## CSc3Si (space group Pm-3m)
r2SCAN+rVV10 results
mean atomic volume: 17.1 A^3/atom

## NbO7Sc2Ti (space group Cm)
HSE results
mean atomic volume: 13.4 A^3/atom

## 1T-HfSe2 (space group P-3m1), -1.6% uniaxial strain along [11-20]
HSE06+D3(BJ) results
mean atomic volume: 23.2 A^3/atom

## Lu2S4Sc (space group Cm)
SevenNet-l3i5 (machine-learned potential) results
mean atomic volume: 22.1 A^3/atom

## Pd2TaZn4Zr5 (space group I4/mmm)
GGA-PBEsol results
mean atomic volume: 17.5 A^3/atom

## Pd2Ta (space group Immm), -1.5% uniaxial strain parallel to [001]
r²SCAN results
mean atomic volume: 15.4 A^3/atom
experiment: unstrained Pd2Ta (Immm): volume 15.36 Å³/atom (diffraction)

## Ni4Au (space group R-3m)
HSE results
remark: doubtful: the cell isn't fully relaxed
mean atomic volume: 13.0 A^3/atom

## La2CdSi2 (space group Immm)
GGA-PBEsol results
mean atomic volume: 23.8 A^3/atom

## Sc3GaN (space group Pm-3m)
HISS+SOC results
mean atomic volume: 16.5 A^3/atom

## Ti4VC4 (space group I4/m)
HSE results
mean atomic volume: 10.8 A^3/atom

## SSn (space group Cmc2_1), (001) biaxial strain, ε = -4.5%
r2SCAN+rVV10 results
mean atomic volume: 24.0 A^3/atom
experiment: unstrained SSn (Pnma): volume 24.31 Å³/atom (diffraction)

## BCo3Hf (space group Pm-3m)
MS2 results
mean atomic volume: 11.0 A^3/atom

## ZrVS3Se (space group P3m1)
SCAN+rVV10 results
mean atomic volume: 21.3 A^3/atom

## GaInO4Zn (space group R3m), (10-10) biaxial strain, ε = -0.5%
GGA-PBEsol results
mean atomic volume: 11.6 A^3/atom

## TiAs (space group P63/mmc), +4.5% uniaxial strain along [11-20]
MS0 results
mean atomic volume: 17.4 A^3/atom

## MgZn3O4 (space group Amm2)
PET-OMat-S (machine-learned potential) results
mean atomic volume: 12.9 A^3/atom

## F2LuO6ScSe2 (space group Pm)
HSE results
mean atomic volume: 15.3 A^3/atom

## CGe6Sn (space group Pm)
r2SCAN+SOC results
mean atomic volume: 21.0 A^3/atom

## Ag2GaTi (space group P6_3/mmc)
r²SCAN results
mean atomic volume: 17.3 A^3/atom

## AgAl4Cu3 (space group Cmmm)
HSE results
mean atomic volume: 14.4 A^3/atom

## Cd3Hg2S8Zn3 (space group P3m1), P = 3 GPa
r2SCAN+SOC results
mean atomic volume: 22.2 A^3/atom

## BaGa2Te4 (space group P4/nbm)
WC results
mean atomic volume: 34.0 A^3/atom

## Ti6Mo2CuNi3 (space group I4mm)
HSEsol results
mean atomic volume: 13.9 A^3/atom

## CaCuGe2Zn (space group I-4m2)
LAK results
mean atomic volume: 18.7 A^3/atom

## chalcopyrite P2SiZn, P = 10 GPa
WC results
mean atomic volume: 17.2 A^3/atom

## Cl3HHg (space group P-1), P = 3 GPa
r2SCAN+D3(BJ) results
mean atomic volume: 20.8 A^3/atom

## AuClLi2 (space group Fm-3m)
r²SCAN results
mean atomic volume: 18.1 A^3/atom

## Co3Fe2Ge (space group P-3m1)
HSEsol results
mean atomic volume: 11.4 A^3/atom

## AsS3Zn (space group C2/m)
r2SCAN+D3(BJ) results
mean atomic volume: 20.7 A^3/atom

## CuNbNiRu (space group P-1)
SevenNet-0 (machine-learned potential) results
remark: doubtful: it relaxed to a cell whose proportions differ from the given one's by over 8%
mean atomic volume: 13.9 A^3/atom

## B2Ir2LuN (space group I4/mmm)
GGA-PBEsol results
mean atomic volume: 11.9 A^3/atom

## AlGa2PSb2 (space group P3m1)
r²SCAN results
mean atomic volume: 25.9 A^3/atom